Simulation summary

[r²SCAN] Ti2Nb3Ge3 in P63/mcm, V substituting for Ti, 1 in 8: unit-cell parameter a = 7.609 angstrom, avg. dopant–NN distance (8 neighbors) = 2.603 angstrom
[r²SCAN] bandylite (H4CuBO4Cl), Al_B, 1 in 4: unit-cell parameter a = 6.225 angstrom, lattice constant c = 5.721 angstrom, avg. dopant–NN distance (4 neighbors) = 1.747 angstrom, change in cell volume per atom = 3.998 %
[r²SCAN] chromium antimony trisulfide in Pnma, orthorhombic: unit-cell parameter a = 8.883 angstrom, b-axis lattice constant = 3.644 angstrom, lattice constant c = 12.90 angstrom; vs observed: a = 8.665, b = 3.619, c = 12.872 Å (diffraction, on the paper's own axes)
[r²SCAN] Ca2MgZn3 in R-3m, rhombohedral, Ga_Zn, 1 in 12: unit-cell parameter a = 5.690 angstrom, lattice constant c = 13.76 angstrom, avg. dopant–NN distance (6 neighbors) = 2.877 angstrom, change in cell volume per atom = 0.053 %
[r²SCAN] Ag5Bi2O6 in P-31m, trigonal, Cu_Ag (3-fold site), 1 in 15: unit-cell parameter a = 6.053 angstrom, lattice constant c = 6.440 angstrom, avg. dopant–NN distance (3 neighbors) = 1.896 angstrom, change in cell volume per atom = -0.990 %
[r²SCAN] Ge15Si in Fmm2, orthorhombic: unit-cell parameter a = 8.004 angstrom, b-axis lattice constant = 8.006 angstrom, lattice constant c = 22.61 angstrom
[GGA-PBEsol] Nb2WCo8Al in R3m, rhombohedral, Re_W, 1 in 4: unit-cell parameter a = 4.650 angstrom, lattice constant c = 22.81 angstrom, avg. dopant–NN distance (16 neighbors) = 2.748 angstrom, change in cell volume per atom = -0.076 %
[HSE] HgZn4STe4 in R3m, rhombohedral: unit-cell parameter a = 4.308 angstrom, lattice constant c = 52.89 angstrom, D_calc = 5.887 g/cm3, avg. NN distance rNN = 2.589 angstrom, min. internuclear distance = 2.343 angstrom